ordered Bi₂S₀.₅Te₂.₅ in Cm was studied in GLLB-SC, where its calculated minimum direct band gap equals 1.000 eV.

SrCu in I4/mmm was studied in GGA-PBEsol, where its atomic volume equals 31 Å³ per atom.

Within HSE06 hybrid DFT, K₂HfCu₂S₄ in C2/m is found to have an atomic volume of 21 Å³ per atom.

Within MS-PBEl, Sc3RhGaAl2SnGe in Ima2 (remark: doubtful: it includes the strain energy of another functional's geometry) is found to have an E_f of -0.8 eV/atom.

Within vdW-DF2, L12 Ag₃In (-1.2% uniaxial strain along [110]) is found to have an atomic volume of 22 Å³ per atom. Experimentally, unstrained Ag3In (Pm-3m) has a volume of 17.79 Å³/atom (diffraction).

Within r2SCAN+D3(BJ), silicon tetrachloride in I4̄3m (at 0.5 GPa) is found to have a hole effective mass (harmonic mean over directions) of 1.831 m₀ and a median energy of optical transitions of 10.99 eV.

Ca2NiN2 in C2/m (-1% uniaxial strain along [010]) was studied in r2SCAN+rVV10, where its atomic volume equals 15 Å³ per atom. In experiments on unstrained Ca2NiN2 (I4/mmm), the volume is 15.56 Å³/atom (297 K, diffraction).

GeAsS₃ in C2/m (on the lattice of SiAsS3) was studied in GW (G₀W₀@PBE), where its strong optical absorption onset E_onset at 10 μm⁻¹ equals 2.722 eV, its reflectance at 589 nm equals 30.04 %, its refractive index at 589 nm equals 3.425, its refractive index at 193 nm equals 1.947 and its extinction coefficient κ (λ = 193 nm) equals 2.056. Experiment gives GeAsS3 (amorphous) a refractive index of 2.393 (film, at 632.8 nm, before light exposure).

strontium molybdate in I4₁/a (at 16 GPa) was studied in DFT-LDA, where its atomic volume equals 12 Å³ per atom. In experiments on SrMoO4 (I41/a) at ambient pressure, the volume is 14.55 Å³/atom (diffraction).

Within r2SCAN+rVV10, Fe₂MoTe₆ in C2/m is found to have a volumetric mass density of 7.583 g cm⁻³, a mean nearest-neighbour distance of 2.531 angstrom, a lattice constant a of 14.56 angstrom, a lattice constant b of 3.652 angstrom, a cell parameter along the c axis of 8.563 angstrom and a conventional unit cell angle β of 110.6 °.

Within GGA-PBEsol, Mo₄CoRh in F4̄3m (remark: without LO-TO splitting) is found to have a highest-frequency Γ mode without LO–TO splitting of 337 cm⁻¹.

Within DFT-LDA, NaCuIn₂Se₄ in I4̄2m is found to have a calculated energy gap of 0.0 eV.

Within BEEF-vdW, Hf4AuIn3 in I4/mmm is found to have a DOS within ~0.2 eV of EF of 0.763 states/eV per atom.

Within PET-OMAD-S (machine-learned potential), BaAg₂HfSe₄ in I222 is found to have an arithmetic mean of the Voigt and Reuss shear moduli of 9.40 GPa, an E_VRH of 25.89 GPa, a Poisson's ratio (Hill) of 0.378, a longitudinal sound velocity vl (polycrystalline) of 2.706 km/s, a transverse acoustic velocity vT in polycrystalline form of 1.200 km/s and a Debye temperature (elastic) of 134.5 K.

Within HSE06+D3(BJ), 1T-titanium disulfide (-2% uniaxial strain along [0001]) is found to have a calculated minimum direct band gap of 1.123 eV.

CuAuAgIn in Pmm2 was studied in SevenNet-0 (machine-learned potential), where its E_f equals 0.0 eV/atom.